Calculated properties

rhombohedral AlAuBrP (R3m, No. 160) by PBE+D3(BJ) → enthalpy of formation -0.3 eV atom⁻¹
AlSb (F-43m) by PET-OMat-S (machine-learned potential) (remark: without LO-TO splitting) → maximum zone-center phonon frequency (no LO-TO splitting) 304 cm^-1 [observed: highest zone-centre phonon 319 cm⁻¹ (infrared reststrahlen reflectivity)]
monoclinic Al2AsGaSb2 (Cm, No. 8) by GGA-PBEsol → enthalpy of formation -0.2 eV atom⁻¹
hexagonal Co3Ge2Hf3Si (P-62m, No. 189), on the lattice of Ti3Co3Ge2Si by GGA-PBEsol → mean nearest-neighbour distance 2.415 angstrom, mean Hf-site bond distance (CN = 15) 2.836 angstrom
Ba2TiCrO6 (P4/mmm) by GGA-PBE → ρ_calc 6.194 g/cm³, mean nearest-neighbour distance 2.143 angstrom, lattice parameter along the a axis 3.977 angstrom, length of lattice vector c 7.974 angstrom, mean Cr-site bond distance (CN = 6) 1.980 angstrom
monoclinic Ge2NiPt3Si2 (Pm, No. 6) by GGA-PBE → average DOS within approximately ±0.2 eV of the Fermi level 0.275 states/eV per atom
LaFeSn2 (Cmcm) by GGA-PBE → volume per atom 24 Å3/atom
bracewellite (CrHO2) by r²SCAN (remark: doubtful) → calculated energy band gap 2.1 eV [observed: CrHO2 (phase not stated): optical gap 3.0 eV (n-type inner layer of passive film on Cr, pH 8.5 buffer, photocurrent spectroscopy)]
CsPbI2Br perovskite (P4/mmm) by WC (remark: doubtful: it includes the strain energy of another functional's geometry) → enthalpy of formation -1.2 eV atom⁻¹
orthorhombic ordered Hf0.75Zr0.25O2 (Amm2, No. 38) by GGA-PBEsol (remark: without LO-TO splitting) → maximum zone-center phonon frequency (no LO-TO splitting) 680 cm^-1
orthorhombic ordered Rb0.5K0.5AlF4 (Cmmm, No. 65) by SevenNet-0 (machine-learned potential) (remark: without LO-TO splitting) → maximum zone-center phonon frequency (no LO-TO splitting) 634 cm^-1
tetragonal Ag5Cl4F (I4/mmm, No. 139), +1% biaxial strain in the (100) plane by PET-OMAD-S (machine-learned potential) → strain energy E_s 0.599 meV per atom, direction-averaged in-plane stress σ_ip (positive for tension) 0.480 GPa
orthorhombic calcium carbonate (Pnma, No. 62) by r²SCAN → electron effective mass 1.32 m_0
rhombohedral intermetallic Co3Pt3Fe2 (R3m, No. 160) by EAM (force field) → G_Hill 56.97 GPa, Young's modulus (Voigt–Reuss–Hill average) 155.2 GPa, elastic stiffness c11 287.9 GPa, elastic stiffness c12 153.0 GPa, elastic stiffness c13 128.0 GPa, elastic stiffness c33 289.0 GPa
hexagonal hafnium aluminum nitride (Hf4AlN3) (P63/mmc, No. 194) by PET-MAD-S 1.6 (machine-learned potential) (remark: without LO-TO splitting) → maximum zone-center phonon frequency (no LO-TO splitting) 543 cm^-1
orthorhombic indium gold oxide (InAuO) (Cmme, No. 67) by r2SCAN+D3(BJ) → average DOS within approximately ±0.4 eV of the Fermi level 0.123 states/eV per atom
trigonal intermetallic AuCuAl (P3m1, No. 156), at 9 GPa by GGA-PBEsol → average DOS within approximately ±0.2 eV of the Fermi level 0.286 states/eV per atom, ⟨v_F⟩ 9.010 10⁵ m/s
MoTe2, sheet, -0.8% uniaxial strain in its plane, at right angles to a shortest lattice vector by GGA-PBEsol (remark: without LO-TO splitting) → maximum zone-center phonon frequency (no LO-TO splitting) 296 cm^-1
orthorhombic intermetallic TiTaAl4 (Amm2, No. 38) by GGA-PBE → volume per atom 16 Å3/atom
CsCl-type ruthenium monosilicide (Pm-3m, No. 221), -4.5% uniaxial strain along [001] by RPBE (remark: doubtful) → average DOS within approximately ±0.2 eV of the Fermi level 0.132 states/eV per atom
trigonal Hf2N2Se (P-3m1, No. 164), on the lattice of Hf2N2S by TPSS → calculated energy band gap 0.6 eV
tetragonal barium lutetium sulfide (Ba3Lu2S6) (I4/mmm, No. 139) by GGA-PBEsol → volume per atom 28 Å3/atom
trigonal ordered Mg0.25Cd0.5Zn0.25S (P3m1, No. 156), +1% uniaxial strain along [1-100] by r²SCAN → volume per atom 23 Å3/atom
rhombohedral calcium lanthanum iron oxide (CaLa2FeO6) (R-3, No. 148) by LAK → magnetic moment 0.2 μ_B/atom